DFT results

At the DFT (r2SCAN) level, HfZn2 (P6/mmm) shows a formation energy from the elements of -0.28 eV atom⁻¹.
According to DFT (PBEsol), ScV4Pt5 (P4/m) has a formation energy from the elements of -0.65 eV atom⁻¹.
At the DFT (r2SCAN) level, Zr3PtB3 (Cmcm) shows a formation energy from the elements of -0.82 eV atom⁻¹.
At the r²SCAN+rVV10 level, BiAl2Se5 (C2/m) shows a formation energy from the elements of -0.66 eV atom⁻¹.
According to DFT (r2SCAN), HfOS (P213) has a formation energy from the elements of -2.81 eV atom⁻¹.
At the DFT (r2SCAN) level, SrLa4Ni2N5 (I4/mmm) shows a formation energy from the elements of -1.16 eV atom⁻¹.
At the DFT (r2SCAN) level, La5Al12 (Immm) shows a formation energy from the elements of -0.50 eV atom⁻¹.
At the DFT (r2SCAN) level, BiVO4 (P21/m) shows a formation energy from the elements of -2.06 eV atom⁻¹.
At the DFT (r2SCAN) level, Ba2Ag4O3 (R-3m) shows a formation energy from the elements of -1.13 eV atom⁻¹.
At the r²SCAN+rVV10 level, TiO2 (P63/mmc) shows a formation energy from the elements of -2.71 eV atom⁻¹. When TiO2 (phase not stated) is measured, the formation enthalpy is -218 kcal/mol (291 K, crystalline).
According to DFT (r2SCAN), CoRhIr2 (P4/mmm) has a formation energy from the elements of 0.02 eV atom⁻¹.
At the r²SCAN+rVV10 level, BiMg3O5 (P-1) shows a formation energy from the elements of -2.38 eV atom⁻¹.
At the r²SCAN+U level, Y2W2O7 (C2) shows a formation energy from the elements of -2.84 eV atom⁻¹.
According to r²SCAN+rVV10, Ta2NO7 (P-1) has a formation energy from the elements of -2.23 eV atom⁻¹.
According to DFT (r2SCAN), antifluorite Li2S has a formation energy from the elements of -1.51 eV atom⁻¹. Measurements on Li2S (Fm-3m) find a formation enthalpy of -441.4 kJ/mol (298 K).
At the DFT (r2SCAN) level, TiPtCu2 (P21/m) shows a formation energy from the elements of -0.49 eV atom⁻¹.